Simulation summary

[rVV10] alpha-MoO3 (Pnma, No. 62): theoretical lowest direct bandgap = 2.697 eV [expt.: MoO3 (orthorhombic alpha-MoO3, Pnma): smallest direct gap 3.2 eV (nanostructure, diffuse reflectance spectroscopy)]